Compound; Space group; Case; experiment; Theory; Remark; Calculated E_g [eV]
TiNbCo₄; F-43m, No. 216; -; -; LDA (VWN); -; 0.00
KTiPBr; R3m, No. 160; -; -; DFT-LDA; -; 0.00
MgZn₃O₄; P3m1, No. 156; uniaxial strain ε = -3% along [0001]; Mg0.25Zn0.75O (alloy, wurtzite, P63mc): band gap 3.8 eV (film, 300 K, optical absorption); PBE0@PBE; -; 3.80
Li₂P₃; C2/m, No. 12; -; -; GW (G0W0 from PBE); -; 1.51
Zn4SnGeSi2N8; P1; -2% biaxial strain in the (001) plane; -; DFT-LDA; -; 2.35
BaCaTiO₄; I4mm, No. 107; constrained to the BaSrTiO₄ lattice; -; LDA+U; -; 2.06
cubic Na3SbSe4; I-43m; +2% biaxial strain in the (001) plane, other dimensions held; -; HSE03; -; 1.69
Mo₄S₅Se₃; P3m1, No. 156; ε_biax = -1% in the (0001) plane; -; HSE06@PBE; -; 0.87
SrSc₂ZrO₆; R32, No. 155; -; -; revPBE; -; 3.18
PtZrTiS6; -; sheet; -; PBE+SOC; -; 0.86
CrTi₃ZrN₅; I4mm, No. 107; ε_biax = -0.8% in the (001) plane; -; r2SCAN+rVV10; -; 0.00
Ga₅AlAs₆; Cm, No. 8; -; -; PBE0@PBE; -; 1.88
InGaZnO₄; R3m, No. 160; -; InGaZnO4 (phase not stated): band gap 3.4 eV; HSEsol; -; 2.69
Ba₂PbSn₃O₉; P4/mmm, No. 123; uniaxial strain ε = +3% along [100]; -; HSE06@PBE; -; 2.46
SnGeO₄; Pnc2, No. 30; -; -; TASK; -; 2.90
BaCaHf₂O₆; I-42m, No. 121; at 1.5 gigapascals; -; PW91; -; 4.06
Sc2Ge2Te5; P-3m1; +1% biaxial strain in the (11-20) plane; -; r2SCAN+rVV10; -; 0.80
BaSrHf₂O₆; P4/mmm, No. 123; shear strain of +1.2% between the [110] and [001] directions; -; HSE06@PBE; -; 5.38
AlTaO₄; Cmc2₁, No. 36; shear strain of +2.25% between the [001] and [010] directions; -; r2SCAN meta-GGA; -; 3.84
CaFe₂S₄; I4₁/amd, No. 141; at 9 gigapascals; -; revPBE; -; 0.00
BiSeCl; Pnma, No. 62; at 6 gigapascals; -; PBE0@PBE; -; 2.29
In₂SeS; P-3m1, No. 164; ordered, space group P3m1, 0% unlike pairs; -; HSE06@PBE; -; 1.21
Sn₂SeTe; -; two-dimensional (2D) nanosheet; -; DFT (PBEsol); doubtful; 0.57
Ga₄AsSb₃; Fmm2, No. 42; -; GaAs0.25Sb0.75 (alloy, F-43m): band gap 0.68 eV (polycrystal, 300 K, optical); DFT (PBE); -; 0.00
LuLaSn₆; P4/mmm, No. 123; -; -; DFT (PBE); -; 0.00
Fe₂MnNi; P2/m, No. 10; -; -; DFT (PBEsol); doubtful; 0.00
β-quartz SiO₂; -; ε_biax = +1.5% in the (0001) plane; unstrained SiO2 (amorphous): band gap 8.9 eV (approximate); PBE0@PBE; -; 8.17
Sn₅MgO₆; Pm, No. 6; -; -; DFT-LDA; -; 0.63
Sn₃TiS₄Se₄; P-3m1, No. 164; -; -; vdW-DF; -; 0.35
Li₂BC₂; I4/mmm, No. 139; -; -; optB88-vdW; -; 0.00
WCu; R-3m; on the lattice of WNi; -; DFT (PBEsol); -; 0.00
rhombohedral LaAlO3; R-3c; -; band gap 5.6 eV (perovskite); PBE0@PBE; -; 6.69